* SnC3O8 (C2): PBE0 calculated largest spacing between adjacent energy levels near the Fermi level 5.566 eV, calculated energy separation between the highest filled and lowest empty states 5.566 eV
* LiF (Fm-3m), neutral F interstitial, 32-atom cell: DFT (r2SCAN) calculated largest spacing between adjacent energy levels near the Fermi level 7.805 eV, calculated energy separation between the highest filled and lowest empty states 2.203 eV; vs experiment: undoped LiF (Fm-3m): band gap 14.2 eV (single crystal, direct)
* Al$_{3}$GaO$_{6}$ (R3, rhombohedral), neutral antisite gallium on the aluminum sublattice ($\mathrm{Ga_{Al}}$) (site 1 of 3), 40-atom cell: HSE06@PBE calculated largest spacing between adjacent energy levels near the Fermi level 6.138 eV, calculated energy separation between the highest filled and lowest empty states 6.138 eV; vs experiment: Al3GaO6 (alloy, R-3c): band gap 7.88 eV (film, XPS energy-loss onset)
* Fe$_{2}$BiLaO$_{6}$ (R3, rhombohedral): PBE0 calculated largest spacing between adjacent energy levels near the Fermi level 4.053 eV, calculated energy separation between the highest filled and lowest empty states 4.053 eV, largest single-site spin moment (m$_{max}$) 4.120 Bohr magnetons; vs experiment: Fe2BiLaO6 (orthorhombic perovskite, Pnma): band gap 2.17 eV (ceramic, UV-Vis-NIR diffuse reflectance)